DFT results

PET-MAD-S 1.6+D3(BJ) (machine-learned potential) gives monoclinic C22H14N2 (P21/c, #14) (P = 1.5 GPa) a volume of 8.4 Å³/atom. In experiments on C22H14N2 (P21/c) at ambient pressure, the volume is 9.59 Å³/atom (293 K, diffraction).
r²SCAN gives tetragonal In9GaPb2 (P4/mmm, #123) a volume of 26.8 Å³/atom.